Calculations on PtTi4Al5 (P4/m, tetragonal) with LDA (VWN) yield a density of states N(E) averaged over approximately EF ± 0.2 eV of 0.621 states/eV per atom.
With MVS, we obtain for L12 TiCo3 (Pm-3m, cubic) (+3% biaxial strain in the (110) plane) (remark: doubtful) a density of states N(E) averaged over approximately EF ± 0.2 eV of 0.984 states/eV per atom, a mean carrier speed at the Fermi energy of 2.422 10⁵ m/s, a spin polarization around the Fermi energy of -92.21 % and a maximum atom-resolved spin moment of 1.349 Bohr magnetons.
With vdW-DF-C09, we obtain for Hf2Mn4Al3 (P-3m1, trigonal) a density of states N(E) averaged over approximately EF ± 0.2 eV of 0.635 states/eV per atom, a spin polarization around the Fermi energy of -89.89 % and a maximum atom-resolved spin moment of 1.362 Bohr magnetons.
With vdW-DF3-opt2, we obtain for WSi3C4 (R3m, rhombohedral) a density of states N(E) averaged over approximately EF ± 0.2 eV of 0.217 states/eV per atom.
With DFT-LDA, we obtain for MgLiP (P4/nmm, tetragonal) a density of states N(E) averaged over approximately EF ± 0.2 eV of 0.078 states/eV per atom.
Calculations on WSn2S2Se4 (P3m1) (at 3 GPa) with r²SCAN+rVV10 yield a density of states N(E) averaged over approximately EF ± 0.2 eV of 0.176 states/eV per atom.
Calculations on TiCrIr6 (P-6m2, hexagonal) with rev-vdW-DF2 yield a density of states N(E) averaged over approximately EF ± 0.2 eV of 0.539 states/eV per atom.
With DFT (PBEsol), we obtain for HoAl2 (Fd-3m) (remark: not the ground state) a density of states N(E) averaged over approximately EF ± 0.2 eV of 5.449 states/eV per atom, a spin polarization around the Fermi energy of -88.58 % and a maximum atom-resolved spin moment of 3.541 Bohr magnetons. Measurements on it find an ordered moment of 8.6 μB (for Ho, polarized neutron diffraction).